r2SCAN+rVV10 run on C7H13Br3OTe (P-1) finished: per-atom electron population of the occupied C(2p) states = 3.0, centre of gravity of the occupied C 2p states with respect to the top of the valence band = -4.23 eV, per-atom electron population of the occupied H(1s) states = 0.7, centre of gravity of the occupied H 1s states with respect to the top of the valence band = -4.64 eV, per-atom electron population of the occupied O(2p) states = 4.6, centre of gravity of the occupied O 2p states with respect to the top of the valence band = -3.88 eV
DFT-r2SCAN run on Pt7Ni5 (Pmm2) finished: elastic constant C44 = 108 GPa, elastic constant C55 = 114 GPa, elastic constant C66 = 67.8 GPa
r2SCAN+U run on Fr2CoF5 (Pmmm) finished: mean Bader effective charge QB of Fr = 0.95 e, mean Bader effective charge QB of Co = 1.97 e, mean Bader effective charge QB of F = -0.77 e
GW (G0W0 from r2SCAN) run on wolframite-type MoMgO4 (P2/c) finished: calculated VBM–CBM gap = 4.35 eV [experiment: MoMgO4 (C2/m): optical gap 4.97 eV (the energy at which the edge's Urbach tails converge, from 100 to 500 K, by optical absorption, on a single crystal)]
DFT-r2SCAN run on Cs2CdFeC6N6 (Fm-3m) finished: NN C–N separation = 1.17 Å, NN Fe–C separation = 1.87 Å, NN Cd–N separation = 2.31 Å, NN Cs–N separation = 3.80 Å
DFT-r2SCAN run on TlCs2AsF6 (Fm-3m) finished: average atomic basin volume of cesium from Bader analysis = 36.5 Å3, average atomic basin volume of thallium from Bader analysis = 27.0 Å3, average atomic basin volume of arsenic from Bader analysis = 10.8 Å3, average atomic basin volume of fluorine from Bader analysis = 16.3 Å3
r2SCAN+rVV10 run on CuAs7PS7Br (P2_1/c) finished: formation enthalpy = -0.21 eV/atom
DFT-HSE06 run on PuCaBr4 (C2/m) finished: calculated VBM–CBM gap = 1.07 eV